ScNbO3F2 (Pc) | hybrid DFT (HSE06) | computed band gap 4.43 eV
NH3 (P63/mmc) | hybrid DFT (HSE06) | computed band gap 4.23 eV
CuHgAlSe3 (Cm) | hybrid DFT (HSE06) | computed band gap 0.91 eV
TlSmS2 (R-3m) | hybrid DFT (HSE06) (remark: 4f levels left out) | computed band gap 2.15 eV
ZrPdBi (F-43m) | r²SCAN+rVV10 | computed band gap 0.00 eV
ThH2Br2 (P-3m1) | hybrid DFT (HSE06) | computed band gap 3.67 eV
KNaTe3 (Pmmn) | hybrid DFT (HSE06) | computed band gap 0.83 eV
NH4(Cl2)Cl (P4/nmm) | hybrid DFT (HSE06) | computed band gap 3.64 eV
LiLa2O2(PO4) (C2) | hybrid DFT (HSE06) | computed band gap 6.34 eV
Ca3WO6 (P21/c) | hybrid DFT (HSE06) | computed band gap 4.76 eV; vs measured: band gap = 3.6 eV (powder, diffuse reflectance)
WOCl3 (Imm2) | hybrid DFT (HSE06) | computed band gap 1.44 eV
Sc2Se3 (R-3m) | hybrid DFT (HSE06) | computed band gap 2.13 eV; vs measured: Sc2Se3 (Fddd): band gap = 2.13 eV
RbMo2SbO8 (C2/c) | r²SCAN+rVV10 | computed band gap 1.75 eV
Cs2K2CdP2 (R-3m) | hybrid DFT (HSE06) | computed band gap 1.40 eV
BaGa2Te4 (Cccm) | hybrid DFT (HSE06) | computed band gap 1.34 eV
SrAl(HF2)F4 (C2) | hybrid DFT (HSE06) | computed band gap 9.26 eV
Mg3Ga2As4 (C2) | G0W0 with spin-orbit coupling | computed band gap 1.77 eV
Sb2S3 (C2/m) | DFT (r2SCAN) | computed band gap 0.35 eV; vs measured: Sb2S3 (Pnma): band gap = 1.78 eV (298 K, direct)
half-Heusler ScPtSb | HSE06+D3 | computed band gap 1.02 eV
ThPd (Cmcm) | DFT (r2SCAN) | computed band gap 0.00 eV
NbTeSe (P3m1) | r²SCAN+rVV10 | computed band gap 0.00 eV
SrCaCu2O4 (Amm2) | vdW-DF-cx | computed band gap 0.00 eV
Ge3Ir2Te3 (R-3) | hybrid DFT (HSE06) | computed band gap 0.89 eV
AlSbO4 (I41md) | hybrid DFT (HSE06) | computed band gap 3.57 eV